Simulation summary

With B3LYP, we obtain for orthorhombic SnS [Pnma] an a of 12.592 Å, a cell parameter along the b axis of 3.986 Å and a lattice parameter c of 4.891 Å. In the lab, it shows a = 11.19, b = 3.98, c = 4.33 Å (295 K, synchrotron powder XRD, on the paper's own axes).

Calculations on ZnCaOS [P6₃mc] with HSEsol yield an a of 3.726 Å and a lattice parameter c of 11.256 Å. In experiments on it, a = 3.757, c = 11.404 Å.